First-principles data

At the PET-MAD-S 1.6+D3(BJ) (machine-learned potential) level, rhombohedral In4AlAsP4 in R3m, no. 160 shows an atomic volume of 24.8 Å³ per atom.
According to PET-MAD-S 1.6 (machine-learned potential), cubic iridium oxide in Pa-3, no. 205 has an atomic volume of 9.7 Å³ per atom. Experimentally, IrO2 (P42/mnm) has a volume of 10.68 Å³/atom (diffraction).
According to PET-MAD-S 1.6 (machine-learned potential), CuO in P42/mmc (-2.4% uniaxial strain along [100]) has an atomic volume of 10.5 Å³ per atom. Experimentally, unstrained CuO (C2/c) has a volume of 10.13 Å³/atom (diffraction).
According to HSE06 hybrid DFT, rhombohedral Mg6SeTe5 in R3, no. 146 has an atomic volume of 32.4 Å³ per atom.
According to DFT-LDA, trigonal Cd2B in P-3m1, no. 164 has an atomic volume of 15.5 Å³ per atom.
At the HSEsol level, cubic MoV in Pm-3m, no. 221 shows an atomic volume of 13.8 Å³ per atom.
According to rev-vdW-DF2, tetragonal Sc2AgGa in P4/mmm, no. 123 has an atomic volume of 19.2 Å³ per atom.
According to r2SCAN+rVV10+SOC, monoclinic Nb5Sn in P2/m, no. 10 has an atomic volume of 18.4 Å³ per atom.
According to r2SCAN meta-GGA, tetragonal Ge3Si in P-4m2, no. 115 (at p = 8 GPa) has an atomic volume of 20.3 Å³ per atom.
At the HSE06 hybrid DFT level, Pb3STeSe in C2/m shows an atomic volume of 30.1 Å³ per atom.
According to MS-B86bl, tetragonal Sc3GaAlN5 in I4mm, no. 107 has an atomic volume of 10.8 Å³ per atom.
At the PET-OMAD-S (machine-learned potential) level, cubic HfPtSi in F-43m, no. 216 shows an atomic volume of 18.4 Å³ per atom. As measured, HfPtSi (Pnma) has a volume of 15.91 Å³/atom (diffraction).